- FeVO4 (Cc): r2SCAN+U maximum on-site magnetic moment 3.89 μ_B, μ0M 0.00 T, magnetic energy difference ΔE = E_other − EFM (lowest-energy other order) -109.6 meV per magnetic atom; vs experimental value: FeVO4 (P-1): ordered moment 4.51 μB (for Fe, the largest of three sites, along the ellipse's major axis, at 2 K, by neutron diffraction)
- Na4CdO3 (P21/c), (111) surface: r2SCAN+rVV10 E_surf 0.7 J/m2
- BaWF₈ (P4/nmm): PET-MAD, harmonic, on a structure that the potential relaxed and DFT didn't minimum optical mode frequency at Γ from a machine-learning force field (MLFF, imaginary modes negative) 60 cm^-1, highest zone-centre mode wavenumber from an ML force field neglecting LO/TO splitting 658 cm^-1, lowest vibrational wavenumber among modes that double the unit cell (machine-learned force field, negative when imaginary) 39 cm^-1, imaginary soft-mode frequency from an ML potential (most negative value, 0 if none) 0 cm^-1, maximum phonon frequency (machine-learning potential) 661 cm^-1, ⟨ωph⟩ (ML potential) 303 cm^-1
- Sb₃Te₅ (I4/mmm): r2SCAN+rVV10 magnetic moment 0.0 Bohr magnetons per atom
- TaC₂O₆ (P4̄): r2SCAN+rVV10 theoretical band gap 3.4 eV
- Cu3SnO4 (P21/c): r2SCAN+rVV10 heat of formation -1.0 eV per atom
- Mg₃NbFeCo (F4̄3m): DFT (r2SCAN) theoretical density 4.46 g/cm³, decomposition energy (negative if stable) 156 meV per atom, cohesive energy (E_coh) 3.41 eV per atom, DOS(EF) 0.63 per eV per atom
- molybdenum(VI) sulfide (MoS₃) (R3̄): rev-vdW-DF2 heat of formation -0.4 eV per atom; vs experimental value: MoS3 (phase not stated): formation enthalpy -61.2 kcal/mol (298 K)